[DFT (PBEsol)] Ni2Pd2CoFe5 in P4/mmm, +2% biaxial strain in the (001) plane, other dimensions held: net magnetization = 1.77 μB/atom
[vdW-DF-cx] chlorine (Cl) in Cmce, at 1.5 GPa: mean atomic volume = 22.5 Å^3/atom [measured: Cl (Cmce) at ambient pressure: volume 29.12 Å³/atom (160 K, diffraction)]
[DFT (PBEsol)] Ni5Si in Pmmn, spins ferromagnetic: cell length a = 3.487 angstrom, cell parameter along the b axis = 7.294 angstrom, c-axis lattice parameter = 4.884 angstrom, density = 8.597 g/cc, mean NN distance = 2.420 angstrom
[EAM (force field)] Pt7Mo in P-6m2: lowest zone-center optical phonon frequency (negative if imaginary) = 59.24 cm^-1
[EAM (force field)] Fe3PdPt in I4mm: mean atomic volume = 12.4 Å^3/atom
[SCAN] ordered La2Sn0.5Si0.5Ge2 in P4/m (remark: doubtful): D(E) averaged from about 0.2 eV below to about 0.2 eV above EF = 0.434 states/eV per atom
[r2SCAN+rVV10] NiHfGe in P4/nmm: D(E) averaged from about 0.2 eV below to about 0.2 eV above EF = 0.416 states/eV per atom
[rev-vdW-DF2] copper indium telluride (CuInTe2) in Pm: density = 6.373 g/cc, mean NN distance = 2.788 angstrom, cell length a = 4.342 angstrom, cell parameter along the b axis = 4.332 angstrom, c-axis lattice parameter = 6.009 angstrom, β angle of the conventional unit cell = 91.42 ° [measured: CuInTe2 (chalcopyrite, I-42d): density 6.1 g/cm³]